First-principles data

Hf$_{4}$ZrSe$_{8}$Te$_{2}$ (P3m1) was studied in DFT-HSE06 (remark: doubtful: it includes the strain energy of another functional's geometry), where its formation energy equals -1.4 eV/atom. In2NP (P3m1) (P3m1 order with 50% unlike pairs) was studied in PET-OMat-S (machine-learned potential), where its energy relative to the P3m1 order with 25% unlike pairs equals 12.12 meV/atom. Within optB88-vdW, CsRbAgBi (Amm2) is found to have a volume of 41 Å³/atom. CaCdCu$_{4}$O$_{6}$ (P2$_{1}$/m) was studied in SevenNet-l3i5 (machine-learned potential) (remark: without LO-TO splitting), where its highest zone-center phonon equals 558 cm-1. RbLiMoO$_{4}$ (P6$_{3}$) was studied in DFT-PBEsol (remark: doubtful: the cell is unstable against strain in DFT), where its elastic constant C11 equals 36.78 GPa, its elastic constant C12 equals 15.53 GPa, its elastic constant C13 equals 14.76 GPa, its elastic constant C33 equals 53.55 GPa and its elastic constant C44 equals -5.44 GPa. Within SOGGA11, Hg3BeS4 (Amm2) is found to have a volume of 25 Å³/atom. Within HSE06@PBE, SnGe$_{3}$O$_{8}$ (C2/m) (+1% uniaxial deformation along [100]) is found to have a calculated smallest direct gap of 3.112 eV. Within DFT-PBEsol, ZrTi$_{3}$Ge$_{2}$ (Fmm2) (+2.4% uniaxial deformation along [100], cell otherwise fixed) is found to have a calculated band gap of 0.0 eV. Ir$_{2}$Co$_{2}$PtAl$_{5}$ (C2/m) was studied in PET-OMat-S (machine-learned potential), where its lowest optical phonon at the zone centre (negative if imaginary) equals 83.06 cm⁻¹. Y2ScZn6Al6 (Fmmm) (-1.2% uniaxial strain along [001]) was studied in HISS, where its density of states within about 0.4 eV of the Fermi level equals 0.201 states/eV per atom, its energy relative to the unstrained cell equals 1.440 meV/atom and its uniaxial stress, positive in tension equals -2.121 GPa. Within DFT-r2SCAN, RbInBiH (P3m1) is found to have an elastic constant C33 of 21.48 GPa, an elastic constant C44 of 12.54 GPa, a Poisson's ratio (Hill average) of 0.239, a longitudinal speed of sound in a polycrystal of 2.632 km/s, a transverse speed of sound in a polycrystal of 1.542 km/s and an elastic Debye temperature of 161.6 K. Within CHGNet 0.3.0 (machine-learned potential), MnPtCu$_{2}$ (P4/mmm) (P = 2.5 GPa) is found to have a volume of 13 Å³/atom. Within r2SCAN+D3(BJ), C$_{22}$H$_{12}$S$_{2}$ (P2$_{1}$) (P = 4 GPa) is found to have a calculated band gap of 1.3 eV. Within DFT (LDA), Tl$_{2}$CuAuI$_{6}$ (I4/mmm) (remark: doubtful: it includes the strain energy of another functional's geometry) is found to have a formation energy of -0.5 eV/atom. Within WC, LaCoAl$_{4}$ (Cmcm) is found to have a density of states within about 0.4 eV of the Fermi level of 0.459 states/eV per atom. RbTlSc$_{2}$Se$_{4}$ (P$\bar{6}$m2) was studied in GAM, where its elastic constant C13 equals 20.27 GPa, its elastic constant C33 equals 70.87 GPa, its elastic constant C44 equals 17.67 GPa, its Poisson's ratio (Hill average) equals 0.265, its longitudinal speed of sound in a polycrystal equals 3.561 km/s and its transverse speed of sound in a polycrystal equals 2.015 km/s. CaCuAsF (P4/nmm) was studied in DFT-HSE06, where its calculated band gap equals 0.0 eV. Within DFT-r2SCAN, CaS$_{2}$C$_{2}$O$_{6}$F$_{6}$ (R$\bar{3}$) (+2.4% isotropic strain within the (0001) plane) is found to have a calculated smallest direct gap of 7.462 eV. Within vdW-DF3-opt1, Ti$_{3}$Pd$_{5}$ (P4/mmm) is found to have a volume of 15 Å³/atom. Within r2SCAN+rVV10, TaTiSi (P4/nmm) (remark: doubtful: it includes the strain energy of another functional's geometry) is found to have a formation energy of -0.5 eV/atom. Within rVV10, C$_{3}$H$_{12}$GaN (R3m) (P = 4 GPa) is found to have a volume of 8 Å³/atom. When C3H12GaN (R3m) at ambient pressure is measured, the volume is 9.78 Å³/atom (150 K, diffraction). Within v2-sregTM, CuBSi$_{4}$N$_{4}$ (P$\bar{4}$3m) (remark: doubtful: the gap is so narrow that the bands may be inverted) is found to have a hole mass (harmonic mean over directions) of 1.209 m_e. In3AuAl3Ge2 (P-62m) was studied in MS-PBEl, where its volume equals 20 Å³/atom. Au$_{3}$Ge (Imm2) was studied in DFT-PBEsol, where its volume equals 18 Å³/atom.